First-principles data

We ran revTPSS on LaMnSi2 [Cmcm] (remark: the magnetic order is undecided) and found that its net spin moment is 0.48 μ_B/atom. In experiments on LaMnSi2 (Cmcm), the net moment is 0.45 μB/atom (extrapolated to infinite field, at 4.2 K, by magnetic measurements, on a polycrystal).
We ran r2SCAN on Sb3O4F [P2_1/c] and found that its net spin moment is 0.00 μ_B/atom.
We ran r2SCAN on Cd6MnO8(1 0 0) [Fm-3m] and found that its surface energy γ is 0.78 J m⁻².
When ScNi5P2 [Immm] is calculated with r2SCAN, the incompressibility is 187 GPa.
When YP5 [P21/m] is calculated with r2SCAN+rVV10, the net spin moment is 0.00 μ_B/atom.
We ran HSE06 on LiYS2 [R-3m] and found that its calculated E_g (direct) is 4.01 eV and its calculated band gap including spin-orbit coupling is 2.89 eV.
When Ca2Ta2O7 [P2_1] is calculated with an optimally tuned hybrid (PBE-based, with a spin-orbit correction), the calculated difference between the minimum direct gap and the fundamental gap with the optimally tuned hybrid functional is 0.02 eV.
We ran the RPA on the volume (on r2SCAN's orbitals) on Ge3Te4 [R-3m] and found that its RPA equilibrium volume is 26.89 A^3/atom.
We ran r2SCAN on Cu2Au5(0 0 1) [C2/c] and found that its WF is 4.99 eV.
When Ca4Ti4O11 [P1] is calculated with r2SCAN, the incompressibility is 158 GPa.
When YAl(2 1 0) [Pm-3m] is calculated with r2SCAN, the WF is 3.44 eV.
When YRuO3(0 0 1) [Pnma] is calculated with r2SCAN, the surface energy γ is 1.68 J m⁻².
We ran a photovoltaic cell's simulation (drift-diffusion, with HSE06's gap and AMSET on r2SCAN's bands) on GeSi3 [P-4m2] and found that its PCE under solar illumination is 2.22 %, its FF under sunlight is 47 %, its J_sc/P_in under sunlight is 336 mA/W and its open-circuit voltage under solar illumination is 0.14 V.
When C5H11PN2F4 [P-1] is calculated with diffusion Monte Carlo on cohesion (with LDA's fixed nodes), the DMC atomization energy per atom is 4.20 eV atom⁻¹.
When C6H8O2N3Cl [P2_1/c] is calculated with GW (G0W0@r2SCAN), the calculated band gap is 5.00 eV.
When Th2Al3Si [Pmm2] is calculated with r2SCAN, the average volume per atom is 22.6 A^3/atom.